Computed values

r2SCAN meta-GGA predicts that CsYHgF6 in P312 (+1% uniaxial strain along [0001]) has a calculated band gap of 4.06 eV.

HSE06 hybrid DFT gives CdScCsCl<sub>6</sub> in P312 an energy of formation of -1.97 eV/atom.

r2SCAN meta-GGA predicts that CdGe2O5 in C2/c has a mean electron mass of 0.26 m_e.

DD-r²SCANH predicts that MgSiP<sub>2</sub> in Cm has a calculated band gap of 1.19 eV. Experimentally, MgSiP2 (I-42d) has a band gap of 2.2 eV.

DFT (PBEsol) gives InHf<sub>2</sub>N in P6<sub>3</sub>/mmc an energy of formation of -1.13 eV/atom.

DFT-LDA predicts that Sn<sub>3</sub>OsFe<sub>2</sub>Nb<sub>3</sub>Li<sub>3</sub> in Imm2 has a calculated band gap of 0.50 eV.

PET-OMat-S (machine-learned potential) gives Al<sub>2</sub>InNAs<sub>2</sub> in Cm an energy of formation of -0.40 eV/atom.

PBEsol+DMFT predicts that Mo<sub>2</sub>ZrSi<sub>6</sub> in C222 has a calculated band gap of 0.00 eV.